Q: What does PET-MAD-S 1.6 (machine-learned potential) give for K2GeBr6 (space group #128) (remark: without LO-TO splitting)?
A: The highest zone-center phonon frequency is 221 cm-1.

Q: What does MACE-MPA-0 (machine-learned potential) give for GaSbPAs (space group R3m) (remark: without LO-TO splitting)?
A: The highest zone-center phonon frequency is 299 cm-1.

Q: What does MACE-MPA-0 (machine-learned potential) give for Sb2S2Te (space group I41md) (remark: doubtful: it relaxed to a cell whose proportions differ from the given one's by over 8%; without LO-TO splitting)?
A: The highest zone-center phonon frequency is 327 cm-1.

Task: estimate the Tersoff (force field) result for SiGe (space group #166) (remark: without LO-TO splitting).
Answer: highest zone-center phonon frequency 502 cm-1
Experiment gives Si0.5Ge0.5 (diamond-type random alloy, Fd-3m) a highest zone-centre phonon of 490 cm⁻¹ (film, 300 K, Raman scattering).

Task: estimate the PBE result for HfSiO4 (hafnium silicate) (space group #216) (remark: without LO-TO splitting).
Answer: highest zone-center phonon frequency 1056 cm-1
Measurements on HfSiO4 (I41/amd) find a highest zone-centre phonon of 1018 cm⁻¹ (Raman spectroscopy).

Task: estimate the PBE result for GaAlO3 (space group R-3) (-0.8% biaxial strain in the (0001) plane) (remark: without LO-TO splitting).
Answer: highest zone-center phonon frequency 696 cm-1

Task: estimate the PBEsol result for MgAgZn2 (space group #225) (remark: without LO-TO splitting).
Answer: highest zone-center phonon frequency 247 cm-1

Task: estimate the MS2 result for NaCl-type lanthanum monotelluride (remark: without LO-TO splitting).
Answer: highest zone-center phonon frequency 153 cm-1

Task: estimate the PBEsol result for BaCdMgTeO6 (space group #216) (remark: without LO-TO splitting).
Answer: highest zone-center phonon frequency 776 cm-1

Q: What does PET-OMat-S (machine-learned potential) give for MgFeO2 (space group #166) (remark: without LO-TO splitting)?
A: The highest zone-center phonon frequency is 511 cm-1.

Task: estimate the PET-OMat-S (machine-learned potential) result for BeCd2S2Se (space group P3m1) (remark: without LO-TO splitting).
Answer: highest zone-center phonon frequency 574 cm-1

Task: estimate the PBEsol result for a sheet of TaS2 (+1.6% biaxial strain in its plane) (remark: without LO-TO splitting).
Answer: highest zone-center phonon frequency 388 cm-1

Q: What does Stillinger-Weber (force field) give for Hg2STe (space group #115) (remark: without LO-TO splitting)?
A: The highest zone-center phonon frequency is 332 cm-1.

Task: estimate the SevenNet-0 (machine-learned potential) result for Ba2OTe (space group #156) (at 1.5 GPa) (remark: without LO-TO splitting).
Answer: highest zone-center phonon frequency 312 cm-1

Q: What does PET-MAD-S 1.6 (machine-learned potential) give for TaNbC2 (space group R-3m) (-1.5% biaxial strain in the (0001) plane) (remark: without LO-TO splitting)?
A: The highest zone-center phonon frequency is 624 cm-1.

Task: estimate the PBEsol result for GeSi2C3 (space group I-4m2) (on the lattice of PbSi2C3) (remark: without LO-TO splitting).
Answer: highest zone-center phonon frequency 717 cm-1

Task: estimate the PET-OMat-S (machine-learned potential) result for Li4WO4 (space group #87) (remark: without LO-TO splitting).
Answer: highest zone-center phonon frequency 716 cm-1

Q: What does PET-OMAD-S (machine-learned potential) give for Mg2Cd4ZnSe7 (space group #160) (remark: without LO-TO splitting)?
A: The highest zone-center phonon frequency is 306 cm-1.

Task: estimate the PBEsol result for rutile titanium dioxide (space group #136) (+2.4% biaxial strain in the (001) plane, other dimensions held) (remark: without LO-TO splitting).
Answer: highest zone-center phonon frequency 738 cm-1
Measurements on unstrained TiO2 (rutile, P42/mnm) find a highest zone-centre phonon of 826 cm⁻¹ (Raman-active B2g mode).

Q: What does PBE give for WSiC2 (space group #156) (+2.25% biaxial strain in the (0001) plane) (remark: without LO-TO splitting)?
A: The highest zone-center phonon frequency is 736 cm-1.

Q: What does MACE-MPA-0 (machine-learned potential) give for Au2BiInO4 (space group #164) (remark: without LO-TO splitting)?
A: The highest zone-center phonon frequency is 545 cm-1.

Q: What does MS2 give for PbSnTe2 (space group #166) (remark: without LO-TO splitting)?
A: The highest zone-center phonon frequency is 110 cm-1.
Experimentally, Pb0.5Sn0.5Te (alloy, cubic rocksalt, Fm-3m) has a highest zone-centre phonon of 29.04 cm⁻¹ (5 K, inelastic neutron scattering).

Task: estimate the PET-OMAD-S (machine-learned potential) result for CsAg2SbTe4 (space group #121) (remark: without LO-TO splitting).
Answer: highest zone-center phonon frequency 185 cm-1

Task: estimate the PBE result for In6P2NAs3 (space group P31m) (remark: without LO-TO splitting).
Answer: highest zone-center phonon frequency 452 cm-1